When Al3ScO6 in Cm, no. 8 (+3.6% biaxial strain parallel to (100)) is calculated with GW (G0W0 from PBE), the calculated E_gap is 6.68 eV.
We ran PBEsol+U on an atomically thin sheet of vanadium disulfide (VS2) and found that its lowest optical phonon frequency at Γ (imaginary shown as negative) is 214.3 cm-1.
When Cd3S2Te in I4/mmm, no. 139 is calculated with GGA-PBE, the density of states N(E) averaged over approximately EF ± 0.2 eV is 0.150 states/eV per atom.
When B-Nb2O5 in C2/c (-1% uniaxial strain along [010]) is calculated with GGA-PBE, the lattice parameter a is 12.91 Å, the cell parameter along the b axis is 4.892 Å, the lattice constant c is 5.654 Å, the density is 5.091 g cm⁻³, the average nearest-neighbour interatomic distance is 1.864 Å and the d_min(Nb–first shell) is 1.807 Å. In the lab, Nb2O5 (C2/c) shows a = 12.73 Å (crystal structure determination, on the paper's own axes). In the lab, unstrained Nb2O5 (B, C2/c) shows a density of 5.29 g/cm³ (X-ray).
We ran GGA-PBE on orthorhombic NaH2N (+4.5% [001] uniaxial strain) (remark: doubtful) and found that its directional harmonic mean hole mass ⟨1/mh*⟩⁻¹ is 2.895 m₀.
When ordered Hf0.75Zr0.25N in Cmmm, no. 65 (+1.5% biaxial strain parallel to (001)) is calculated with MACE-MPA-0 (machine-learned potential), the volume per atom is 12.0 Å^3/atom.
When TiSnAs2S2 in Imm2 is calculated with GGA-PBE (remark: doubtful), the lattice constant c is 13.65 Å.
We ran PBE+D3(BJ) on rutile GeO2 in P42/mnm and found that its calculated E_gap is 1.81 eV. In experiments on GeO2 (P42/mnm), the optical gap is 5.35 eV (rutile, direct-allowed transition).
When anhydrite (calcium sulphate) is calculated with MACE-MPA-0 (machine-learned potential), the volume per atom is 13.2 Å^3/atom. Experimentally, it has a volume of 12.71 Å³/atom (diffraction).
We ran GGA-PBE on GaAlSc2O6 in Cm, no. 8 (+2.4% biaxial strain parallel to (010)) and found that its longest Ga–neighbour distance in the first coordination sphere is 1.974 Å and its εzz (z normal to the (010) plane) is -1.111 %.
We ran GGA-PBEsol on SnZrSr2O6 in P4/m, no. 83 (+1% (110) biaxial strain, out-of-plane dimension fixed) and found that its effective mass of electrons is 0.44 m₀.
We ran MACE-MPA-0 (machine-learned potential) on magnesium silicon arsenide (MgSiAs2) in R-3m, no. 166 and found that its elastic stiffness coefficient c44 is 42.93 GPa, its ν (Hill average) is 0.276, its isotropic aggregate VP is 5.305 km s⁻¹, its S-wave velocity of the polycrystalline material is 2.951 km s⁻¹ and its Debye temperature from elastic constants is 368.1 K.
When InAlGaScO6 in R3, no. 146 (uniaxial ε_[0001] = +1.5%, ε⊥ = 0) is calculated with DFT-LDA, the E_strain is 2.201 meV/atom and the uniaxial stress (tension positive) is 4.508 GPa.
We ran GGA-PBEsol on rocksalt aluminum nitride (remark: without LO-TO splitting) and found that its ω_max(Γ) is 466 cm-1. In experiments on AlN (F-43m), the highest zone-centre phonon is 646 cm⁻¹ (film, infrared spectroscopic ellipsometry).
We ran GGA-PBE on RuCoNi2 in F-43m (on the lattice of FeCoNi2) and found that its average nearest-neighbour interatomic distance is 2.446 Å and its ⟨dNN⟩ (Ru site, 8-fold coordination) is 2.446 Å.
When GeHfO3 in Amm2 is calculated with GGA-PBE, the volume per atom is 14.3 Å^3/atom.
We ran GGA-PBE on a sheet of Ga2TeSe (remark: doubtful) and found that its E_vac − E_CBM is 4.35 eV.
When YLa3O6 in P3m1, no. 156 (-3% [1-100] uniaxial strain) is calculated with GGA-PBE (remark: doubtful), the directional harmonic mean hole mass ⟨1/mh*⟩⁻¹ is 1.990 m₀.
We ran GGA-PBE on HfPbS3 in Pnma, no. 62 (-1% [010] uniaxial strain) and found that its E_strain is 0.751 meV/atom and its uniaxial stress (tension positive) is -0.935 GPa.
We ran GW (G0W0 from PBE) on 2H-cuprous aluminate (-3.6% biaxial strain parallel to (0001)) and found that its calculated lowest direct bandgap is 3.318 eV.
We ran DFT-LDA on Co2Mo in Fd-3m, no. 227 (+1.5% [001] uniaxial strain) (remark: doubtful) and found that its E_strain is 2.500 meV/atom and its uniaxial stress (tension positive) is 4.778 GPa.
When ordered Mg0.5Zn0.5Se in P3m1, no. 156 is calculated with GGA-PBEsol, the volume per atom is 24.3 Å^3/atom.
We ran WC on NiCo5HfGe6 in Cmm2, no. 35 (under an applied pressure of 10 GPa) and found that its density of states N(E) averaged over approximately EF ± 0.4 eV is 0.677 states/eV per atom and its maximum local spin moment is 0.000 Bohr magnetons.
When ordered Ge0.5Si0.5O2 in Cmmm, no. 65 (+2% biaxial strain parallel to (001)) is calculated with SCAN, the calculated lowest direct bandgap is 3.323 eV.
We ran GGA-PBEsol on Ti2ZrHfO8 in Pm, no. 6 (+0.75% [010] uniaxial strain) and found that its effective mass of electrons is 1.46 m₀.
When an atomically thin sheet of TaTiS2Te2 (-1% in-plane biaxial strain) is calculated with GGA-PBE, the electron work function is 4.53 eV.
When Mn3TeO6 in R-3 (-2.25% biaxial strain in the (11-20) plane) is calculated with LDA+U (remark: not the ground state), the maximum local spin moment is 4.494 Bohr magnetons.
When Ni2Rh2LaSm in Imm2, no. 44 is calculated with PET-OMat-S (machine-learned potential), the volume per atom is 17.4 Å^3/atom.
We ran MACE-MPA-0 (machine-learned potential) on Ag2PbGeO4 in Ama2 and found that its volume per atom is 16.0 Å^3/atom.
We ran AM05 on copper magnesium tin sulfide (Cu2MgSnS4) in P-3m1, no. 164 and found that its volume per atom is 22.4 Å^3/atom.
When Ru6YLaSi4 in Pmmm, no. 47 (-1% biaxial strain parallel to (010)) is calculated with GGA-PBEsol, the density of states N(E) averaged over approximately EF ± 0.4 eV is 0.724 states/eV per atom, the E_strain is 3.387 meV/atom and the half-trace of the in-plane stress tensor (compression negative) is -3.381 GPa.
When ordered Cd0.5Zn0.5S in P-6m2, no. 187 is calculated with rVV10, the calculated lowest direct bandgap is 0.558 eV.